compound  space group  system  functional  compression modulus [GPa]  lab value
CrSi₂  I4/mmm, #139  -  r2SCAN  215  CrSi2 (P6222): bulk modulus = 172 GPa (single crystal)
Cs2LiCo(CN)6  Fm-3m  no spin  r2SCAN+rVV10  32  -
RaLu2O4  Fd-3m  -  r2SCAN+rVV10  120  -
CaPdIn₂  Cmcm, #63  -  r2SCAN  67  -
Hf4N3  R-3m  -  r2SCAN  236  -
Sm2MnN3  Immm  -  PBE  159  -
CsCuNpSe₂S  Cmcm, #63  -  r2SCAN  33  -
La4LuS4Cl  R-3m  no spin  r2SCAN  79  -